Simulation summary

crystal  space group  case  lab value  method  remark  result
Ta2RuGe2  P4/mbm  -  -  BEEF-vdW  -  mean density of states in a window of roughly ±0.2 eV centred on EF 0.339 states/eV per atom
Hf4Se5S3  Pm  Pm order with 50% unlike pairs  -  r²SCAN+D3(BJ)  -  energy per atom referenced to the Pm-ordered phase with 54% unlike pairs 0.635 meV/atom
CoNiAl₂  P4/mmm  -  -  r2SCAN  -  theoretical density 6.191 g/cm3; average nearest-neighbor distance 2.458 angstrom; unit cell dimension a 2.828 angstrom; unit-cell edge length c 5.754 angstrom; average distance from the Co site to its 8 nearest neighbors 2.453 angstrom
Al4N3P  Amm2  -  -  rSCAN  doubtful: it includes the strain energy of another functional's geometry  enthalpy of formation -1.09 eV/atom
ScTi₂VO₆  R3  R3 order with 88% unlike pairs  -  mBEEF  -  magnetization M 0.40 μB per atom
C14H12N2Se4  P-1  at 2 GPa  -  TASK  -  electron band mass 1.06 m_e
CsZnInCl₆  P312  -  -  PBEsol+D3  -  elastic stiffness constant C33 19.93 GPa; elastic stiffness constant C44 7.34 GPa; Poisson's ratio (Hill) 0.355; polycrystalline P-wave velocity 3.000 km/s; polycrystalline transverse sound velocity 1.422 km/s; Debye temperature (elastic) 152.7 K
HfPdAg  I4mm  -  -  optPBE-vdW  -  cell volume per atom 18.0 Å^3/atom
Cu₃ClI₂  Imm2  -  -  TASK  -  electron band mass 0.26 m_e
Fe₃Cu₅  P2/m  at 4 GPa  -  MACE-MPA-0 (machine-learned potential)  -  cell volume per atom 11.7 Å^3/atom
NiAgAl₂  Fm3̄m  -  -  EAM (force field)  -  wavenumber of the lowest-lying optical phonon at the Brillouin zone centre (negative if imaginary) 114.6 cm⁻¹
AgCuAu2Sn2  Immm  +2% uniaxial strain along [100]  -  PBEsol  -  calculated band-gap energy 0.00 eV
wurtzite ZnS  P6₃mc  -  volume 19.81 Å³/atom (diffraction)  Stillinger-Weber (force field)  -  cell volume per atom 19.7 Å^3/atom
InAl₄NAs₄  R3m  -  -  r2SCAN  -  enthalpy of formation -0.46 eV/atom
BaSrAu₃Pb₄As  Pmm2  -  -  PBEsol  -  enthalpy of formation -0.39 eV/atom
Sn₄Ge₂S₃Te₃  P3m1  -  -  PET-OMat-S (machine-learned potential)  -  wavenumber of the lowest-lying optical phonon at the Brillouin zone centre (negative if imaginary) -48.48 cm⁻¹
Al₅InN₆  P2/m  -  -  PET-MAD-S 1.6 (machine-learned potential)  -  cell volume per atom 9.0 Å^3/atom
MnPdPtO₆  P3̄1c  spins alternating (0001) planes  -  PBEsol  -  highest spin magnetic moment among all atomic sites 2.719 Bohr magnetons
La2NiO4  I4/mmm  +4.5% uniaxial strain along [001], other dimensions held  unstrained La2NiO4 (P42/ncm): ordered moment 1.7 μB (for Ni, roughly)  PBEsol  not the ground state  mean density of states in a window of roughly ±0.2 eV centred on EF 0.349 states/eV per atom; near-EF spin polarization -70.10 %; highest spin magnetic moment among all atomic sites 0.275 Bohr magnetons
C₆H₅IN₂  P1̄  at 4 GPa  -  rVV10  -  cell volume per atom 10.6 Å^3/atom
Ni₂Ge  P6₃/mmc  -  Ni2Ge (Pnma): formation enthalpy -110.1 kJ/mol  RPA@r²SCAN  -  enthalpy of formation -0.23 eV/atom
C₄H₆N₆O₃  C2/c  +2.4% biaxial strain in the (001) plane, other dimensions held  -  HSE06+D3  -  calculated band-gap energy 3.57 eV
Co₃PtNi₂  I4₁/amd  -  -  PET-OMat-S (machine-learned potential)  without LO-TO splitting  highest Γ-point phonon frequency 259 cm⁻¹
Y₂FeC  Immm  +1% biaxial strain in the (001) plane  -  PBEsol  -  mean density of states in a window of roughly ±0.2 eV centred on EF 0.821 states/eV per atom; mean Fermi velocity ⟨vF⟩ 2.830 10⁵ m/s; near-EF spin polarization 6.20 %; highest spin magnetic moment among all atomic sites 0.933 Bohr magnetons; energy relative to the unstrained structure 2.684 meV/atom; average in-plane stress (tensile positive) 2.113 GPa